1. MnTe2 (manganese ditelluride) (Pa-3, No. 205): r²SCAN (remark: doubtful) volume per atom 28.5 Å3/atom
2. c-boron nitride, -0.8% biaxial strain in the (001) plane: GFN1-xTB (tight binding) volume per atom 5.8 Å3/atom [measured: unstrained BN (F-43m): volume = 5.91 Å³/atom (diffraction)]
3. Sc4YN5 (C2/m, No. 12): PET-MAD-S 1.6 (machine-learned potential) volume per atom 12.0 Å3/atom
4. ordered GaP0.6As0.4 (I-4m2, No. 119): LDA volume per atom 20.7 Å3/atom
5. TiSnS4 (Imma, No. 74), +1.5% biaxial strain in the (100) plane: PET-OMAD-S (machine-learned potential) volume per atom 21.5 Å3/atom
6. NbP (niobium phosphide) (I41md, No. 109), -1% biaxial strain in the (001) plane: PBEsol volume per atom 15.4 Å3/atom
7. AsGa2AlN4 (P-4m2), at 6 GPa: PET-OMat-S (machine-learned potential) volume per atom 12.0 Å3/atom
8. MgAl2Ge2 (P-3m1, No. 164): PET-OMat-S (machine-learned potential) volume per atom 20.2 Å3/atom
9. ordered Cd0.625Hg0.125Zn0.25Se (P3m1, No. 156), +1% uniaxial strain along [0001]: SevenNet-l3i5+D3(BJ) (machine-learned potential) volume per atom 27.4 Å3/atom
10. Hf2CoPt2Si4 (Imm2, No. 44): PBEsol volume per atom 16.6 Å3/atom
11. Cu (Cmcm): EAM (force field) volume per atom 12.4 Å3/atom [measured: Cu (Fm-3m): volume = 11.81 Å³/atom (diffraction)]
12. Cd3MnTe4 (Pmm2, No. 25), +1.5% biaxial strain in the (001) plane: PBEsol volume per atom 33.1 Å3/atom